Calculated properties

r²SCAN run on CoB in No. 62 finished: Debye temperature Θ_D from the average sound velocity = 781.5 K [measured: Debye temperature = 696 K (calorimetric, low-temperature specific heat)]
r2SCAN+rVV10 run on C10H16N2O3Te4 in No. 15 finished: average electron effective mass = 3.83 mₑ
rev-vdW-DF2 run on BaSb2Nb2O9 in No. 139 finished: median optical excitation energy = 5.357 eV
revTPSS run on HfBa2OS3 in No. 71, (001)-plane biaxial strain: -1% finished: computed min. direct gap = 1.661 eV
AM05 run on MgPbSSe in No. 166 finished: harmonic mean of the directional hole effective masses = 0.258 mₑ
GGA-PBEsol run on InGaFe in No. 47, using the FeGaAl cell parameters finished: electronic DOS in a window of about ±0.2 eV centered on the Fermi energy = 0.656 states/eV per atom, ⟨v_F⟩ = 4.406 10⁵ m/s, highest spin magnetic moment among all atomic sites = 0.000 Bohr magnetons
LDA run on GaZnSr6 in No. 65 finished: atomic volume = 36 Å^3/atom
r²SCAN run on WMnB in No. 127 (remark: doubtful) finished: Hill shear modulus = 158.6 GPa, modulus of elasticity (Hill average) = 392.3 GPa, c11 = 466.4 GPa, c12 = 126.6 GPa, c13 = 150.9 GPa, c33 = 446.0 GPa
HSE06 run on Ni4Rh5Cu in P4/mmm, on the lattice of Ni4Pt5Cu finished: computed VBM–CBM gap = 0.0 eV
GGA-PBEsol run on LiNa2PSe4 in No. 82 (remark: without LO-TO splitting) finished: ω_max(Γ) = 416 cm⁻¹
HSE06 run on GaInP2 in No. 65 finished: computed VBM–CBM gap = 0.0 eV [measured: GaInP2 (alloy, F-43m): band gap = 1.9 eV (295 K)]
r²SCAN run on YTaN2O in P21/c (remark: doubtful: it includes the strain energy of another functional's geometry) finished: enthalpy of formation = -2.3 eV per atom
r2SCAN+D3(BJ) run on PdPt5S12 in No. 12, ε = +1.6% along [100], all other strain components zero (remark: doubtful) finished: harmonic mean of the directional hole effective masses = 1.158 mₑ
GGA-PBEsol run on Sn2Co2Cu in No. 51, (100)-plane biaxial strain: +0.8% finished: atomic volume = 15 Å^3/atom
GGA-PBEsol run on Y2Cu4Sb5 in I4/mmm finished: enthalpy of formation = -0.4 eV per atom
PBEsol+DMFT run on MnCo3Ga2 in P-3m1, at 3 GPa finished: largest persistent d-electron local moment in the paramagnet = 3.334 Bohr magnetons, highest instantaneous on-site magnetic moment of the d electrons = 3.534 Bohr magnetons